InSnBi in P6₃/mmc
functional: r2SCAN+rVV10
energy relative to competing phases: 66 meV/atom
Fermi-level density of states: 0.45 per eV per atom

SrOs₂B₂ in Fddd
functional: r²SCAN
magnetic moment: 0.00 Bohr magnetons per atom

ScHfZrN₃ in Imm2
functional: r²SCAN
G-modulus: 179 GPa
Young's modulus of elasticity: 435 GPa

Re₃Ru₂OsB₉ in R3m
functional: HSE
calculated band gap E_g: 0.00 eV

NiO in P-3m1
functional: r2SCAN+U
bulk modulus K: 166 GPa
experiment: NiO (Fm-3m): bulk modulus 185 GPa (from the lattice parameter under pressure)

La₂Nb₁₂W₃O₃₇ in C2/m, wavelength: 633, thickness: 10
functional: GGA-PBEsol
smallest eigenvalue of the plasma frequency tensor: 0.90 eV
median-to-maximum ratio of the plasma frequencies along the three principal axes: 0.31
photon-energy span of the optically clear window above the lowest-lying plasmon mode: 0.00 eV
R at 633 nm: 27 %
plasmonic figure of merit −ε′/ε″ at 633 nm: 0.23
CIELAB lightness: 43

KGdS₂ in R3̄m
functional: HSE
V/N: 26.6 Å³/atom
experiment: volume 26.29 Å³/atom (293 K, diffraction)

germanium monotelluride in P6₃mc
functional: HSE06, on the structure from r2SCAN+rVV10, of the electrons alone, at long wavelengths
HSE06 birefringence: 0.966
n (HSE06): 2.761
experiment: GeTe (R3m): refractive index 6 (polycrystal, 298 K, zero-frequency limit, electronic part only)

TaNb₈O in Immm
functional: r²SCAN
magnetic moment: 0.00 Bohr magnetons per atom

Ga₇N₆ in P3m1
functional: r²SCAN
median-to-maximum ratio of the plasma frequencies along the three principal axes: 1
solar absorptance of a flat surface: 74 %
T_vis (daylight, 200 nm thick film): 7 %
plasmonic figure of merit −ε′/ε″ at 555 nm: 0.00
R at 555 nm: 20 %
ΔR between polarizations at 555 nm: 8 points

ThCoSi in P6₃/mmc
functional: r²SCAN
density ρ: 9.17 g/cm³
energy relative to competing phases: 62 meV/atom
cohesive energy E_c: 5.72 eV/atom
Fermi-level density of states: 0.75 per eV per atom

LuBi3O6 in Pc, (102) surface
functional: r²SCAN
specific surface energy: 0.55 J/m²

Li3CrO4 in P2/c
functional: r2SCAN+U
density ρ: 3.45 g/cm³
energy relative to competing phases: 70 meV/atom

cerium oxyselenide in P3̄m1
functional: the free ion's multiplets
300 K effective moment of the f-block ion in the free-ion limit: 2.6 Bohr magnetons

SrAgAl₃ in I4mm, spin-orbit: if heavy
functional: phonons alone in r2SCAN, at 300 K
phonon-limited electrical resistivity at room temperature (r2SCAN, including any spin-orbit correction): 12.48 μΩ-cm
electronic mean free path ℓ at room temperature from r²SCAN, with any spin–orbit coupling correction included: 11.8 nm

Rb₅Li₈Mg₆H₈F₁₇ in Amm2
functional: r2SCAN+rVV10
V/N: 11.2 Å³/atom

MgAl₂GeSe₂ in I4̄m2
functional: HSE06 with spin-orbit coupling where it matters, averaged at 300 K, over all directions
avg. m_h* at the HSE06 level: 0.48 m_0

thiospinel MnSc₂S₄
functional: r²SCAN
maximum atomic magnetic moment μ_max: 4.22 Bohr magnetons
net magnetization: 0.00 T
lowest energy among non-FM spin configurations, referenced to FM: -7 meV per magnetic atom
experiment: ordered moment 5.27 μB (cubic spinel, single crystal, for Mn, 1.38 K, single-crystal neutron diffraction refinement)

LaGeTaO₆ in P312
functional: r²SCAN
ε_s: 22.3

CdZn₃(CN₂)₄ in C2
functional: an optimally tuned hybrid with spin-orbit coupling
calculated band gap E_g: 4.49 eV

MgV₂B₆ in P6/mmm
functional: r²SCAN
formation energy: -0.58 eV/atom

In₃S₂ in C2/m
functional: r²SCAN
magnetic moment: 0.00 Bohr magnetons per atom

Cs₂NaNi₂PtRhTe₆ in C2/m
functional: r2SCAN+rVV10
magnetic moment: 0.00 Bohr magnetons per atom

Li₃Al in Pm3̄m
functional: r²SCAN
calculated band gap E_g: 0.00 eV

B₂P₂O₇F₂ in P1
functional: r²SCAN
ε_s: 4.1

vanadium dioxide fluoride in Pmma
functional: r2SCAN+U
formation energy: -2.42 eV/atom

Ba6CeO8 in Fm-3m, temperature: 300
functional: HSE
component of the lattice thermal conductivity tensor along c at room temperature (DFT-HSE06, BTE): 1.56 W/(m K)

SrScCrO₄ in Pnma
functional: r²SCAN
remark: the magnetic order is undecided
magnetic moment: 0.43 Bohr magnetons per atom

MgCdInAsSe₂ in P3m1, start: r²SCAN, carriers: electrons
functional: G₀W₀@r2SCAN
G0W0 electron effective mass along the lightest direction: 0.09 m_0
electron effective mass m* from one-shot GW along the axis of largest mass: 0.14 m_0
assured m*_DOS,e (G₀W₀): 0.10 m_0
n-type Fermi surface complexity factor N_v*K* from G0W0: 1
assured Fermi surface complexity factor for electrons from G0W0: 1

SrAl2GeO6 in P312
functional: r²SCAN
bulk modulus K: 124 GPa

Mg₂GeTe₄ in I4̄2m
functional: r²SCAN
magnetic moment: 0.00 Bohr magnetons per atom

cubic thulium dihydride, wavelength: 555, thickness: 200
functional: GGA-PBEsol
a* (+ red, − green): -10
b*: -17
chroma: 20
solar absorptance of a flat surface: 48 %
T_vis (daylight, 200 nm thick film): 19 %
spectral bandwidth of optical hyperbolicity: 0.00 eV